At the HSE06 level, Ga2Se5 (Pnn2) shows a calculated minimum direct band gap of 1.92 eV and a calculated electronic band gap Eg with SOC included of 1.90 eV. According to HSE06, Ag6Ge3P12Si4Sn3 (Cm) has a calculated minimum direct band gap of 0.62 eV. At the HSE06 level, Ba2Li2O12S3 (P213) shows a calculated minimum direct band gap of 7.59 eV, a calculated electronic band gap Eg with SOC included of 7.59 eV, a density of 3.84 g/cc and an energy above the lowest-energy combination of other phases of 94 meV atom⁻¹. According to HSE06, Si5C2N4 (Cm) has a calculated minimum direct band gap of 3.89 eV, a density of 3.19 g/cc and an energy above the lowest-energy combination of other phases of 86 meV atom⁻¹. At the HSE06 level, As2Ge3Pt4Te3 (R3) shows a calculated minimum direct band gap of 0.97 eV. According to HSE06, CsCl-type IK has a calculated minimum direct band gap of 4.82 eV. Experimentally, IK (rock salt, Fm-3m) has a band gap of 6.34 eV (mostly low-temperature values). At the HSE06+D3 level, Se2Si (P-3m1) shows a calculated minimum direct band gap of 1.90 eV, a density of 5.11 g/cc and an energy above the lowest-energy combination of other phases of 53 meV atom⁻¹. Measurements on Se2Si (phase not stated) find a density of 3.665 g/cm³. At the HSE06 level, As2CaSr2 (I-42d) shows a calculated minimum direct band gap of 0.65 eV. According to HSE06, defect chalcopyrite CoGa2S4 has a calculated minimum direct band gap of 3.25 eV. At the HSE06 level, tetragonal O4PbW shows a calculated minimum direct band gap of 4.54 eV and a calculated electronic band gap Eg with SOC included of 4.16 eV. In the lab, it shows an optical gap of 4.2 eV (room-temperature reflectance maximum) and a band gap of 3.9 eV (scheelite). At the HSE06 level, KNbO2 (P63/mmc) shows a calculated minimum direct band gap of 2.27 eV and a calculated electronic band gap Eg with SOC included of 1.83 eV. According to r²SCAN, Al2O13Si2Ti3 (P312) has a calculated minimum direct band gap of 3.28 eV. According to r2SCANh, Be3P2 (Ibam) has a calculated minimum direct band gap of 1.75 eV, a density of 2.19 g/cc and an energy above the lowest-energy combination of other phases of 19 meV atom⁻¹. As measured, Be3P2 (α, Ia-3) has a density of 2.25 g/cm³. According to HSE06, Al4Cu4P12Se4Si7 (P1) has a calculated minimum direct band gap of 2.22 eV, a calculated electronic band gap Eg with SOC included of 2.02 eV, a density of 3.44 g/cc and an energy above the lowest-energy combination of other phases of 23 meV atom⁻¹. At the HSE06+D3 level, Bi2O4Sr (C2/c) shows a calculated minimum direct band gap of 3.90 eV, a density of 7.54 g/cc and an energy above the lowest-energy combination of other phases of 9 meV atom⁻¹. Measurements on Bi2O4Sr (C2/m) find a density of 7.392 g/cm³ (from XRD lattice parameters). According to HSE06, AgInS2 (R-3m) has a calculated minimum direct band gap of 0.91 eV. As measured, AgInS2 (I-42d) has a band gap of 1.87 eV (300 K).